{"compound": "orthorhombic CaO3Ti", "system": "silver substituting for titanium, 1 out of 8", "method": "r2SCAN+rVV10", "remark": "doubtful", "calculated widest DOS gap near the Fermi level EF [eV]": 1.212, "experiment": "undoped CaO3Ti (perovskite, Pnma): band gap 3.5 eV (approximate)"}
{"compound": "Pt2TiZn2", "space_group": "#12", "system": "(001) slab, 4.4 Å thick", "method": "r2SCAN meta-GGA", "calculated band gap Eg [eV]": 0.00}
{"compound": "Ni4Sn2YZn", "space_group": "#166", "system": "(11-20) slab, 6.3 Å thick", "method": "r2SCAN meta-GGA", "average nearest-neighbour interatomic distance [Å]": 2.495, "extent of the slab's atomic coordinates along the surface normal [Å]": 4.521, "minimum atomic pair distance r_min [Å]": 2.373}
{"compound": "Ba2Se4Ti", "space_group": "#139", "system": "(100) slab, 9.8 Å thick", "method": "optB88-vdW", "ionization potential (IP) [eV]": 4.48}
{"compound": "Co2Ni", "space_group": "#139", "method": "PET-OMat-S (machine-learned potential)", "VRH shear modulus G [GPa]": 95.38, "E_VRH [GPa]": 241.9, "C11 [GPa]": 336.6, "C12 [GPa]": 53.70, "C13 [GPa]": 135.0, "C33 [GPa]": 245.1}
{"compound": "Cu2RuSc4Zn", "space_group": "#166", "system": "neutral ruthenium vacancy, supercell of 32 atoms", "method": "r2SCAN meta-GGA", "average outward displacement of the defect's nearest neighbors [Å]": 0.012, "largest displacement magnitude among host-lattice atoms [Å]": 0.071}
{"compound": "rocksalt InP", "space_group": "#225", "method": "GFN1-xTB (tight binding)", "V/N [Å³ per atom]": 20.0, "experiment": "InP (F-43m): volume 25.41 Å³/atom (diffraction)"}
{"compound": "Sc4Cu2GaAl", "space_group": "R-3m", "system": "Pb substituting for Al, 1 in 4", "method": "rev-vdW-DF2", "electronic density of states near the Fermi level (within about 0.4 eV) [states/eV per atom]": 0.735}
{"compound": "ordered MoTe0.25S1.75", "space_group": "#160", "method": "vdW-DF-cx", "remark": "doubtful: it includes the strain energy of another functional's geometry", "energy of mixing ΔE_mix (reference states: MoS2 and MoTe2, both in space group R3m) [meV per atom]": 12.24}
{"compound": "TaNb3Se8", "space_group": "P-3m1", "method": "DFT-LDA", "electronic density of states near the Fermi level (within about 0.4 eV) [states/eV per atom]": 0.516, "energy of mixing ΔE_mix (reference states: TaSe2 and NbSe2, both in space group P-3m1) [meV per atom]": -1.188}
{"compound": "BaCaSe3Zn", "space_group": "#63", "system": "lanthanum substituting for calcium, 1 out of 6", "method": "HSE06 hybrid DFT", "calculated widest DOS gap near the Fermi level EF [eV]": 2.616, "calculated HOMO-LUMO gap [eV]": 0.000}
{"compound": "Co2Rb2RhS4", "space_group": "#69", "method": "AM05+U", "maximum site-projected spin moment [Bohr magnetons]": 1.291}